Calculated properties

## ordered Ge0.75Si0.25 in I-42d, temperature: 300
Boltzmann equation in PBEsol results
mean phonon contribution to the thermal conductivity κ_ph (300 K, PBEsol): 40.5 W/(m K)

## CdGeN2 in I-42d, temperature: 300
Boltzmann equation in PBEsol results
mean phonon contribution to the thermal conductivity κ_ph (300 K, PBEsol): 27.4 W/(m K)

## K3GaP2 in Ibam, temperature: 300
Boltzmann equation in PBEsol results
mean phonon contribution to the thermal conductivity κ_ph (300 K, PBEsol): 1.12 W/(m K)

## PtGeS in Pmn21, temperature: 300
Boltzmann equation in PBEsol results
mean phonon contribution to the thermal conductivity κ_ph (300 K, PBEsol): 32.0 W/(m K)

## delafossite CuAlO2 in R-3m, temperature: 300
Boltzmann equation in PBEsol results
mean phonon contribution to the thermal conductivity κ_ph (300 K, PBEsol): 58.4 W/(m K)
experiment: thermal conductivity 3.5 W/(m K) (delafossite, 298 K, bulk material)

## hexagonal La2O2S
Boltzmann equation in PBEsol results
mean phonon contribution to the thermal conductivity κ_ph (300 K, PBEsol): 11.0 W/(m K)
experiment: thermal conductivity 0.05 W/(cm K) (hexagonal, single crystal)

## chalcopyrite ZnSiAs2, temperature: 300
Boltzmann equation in PBEsol results
mean phonon contribution to the thermal conductivity κ_ph (300 K, PBEsol): 19.3 W/(m K)
experiment: thermal conductivity 14 W/(m K) (300 K)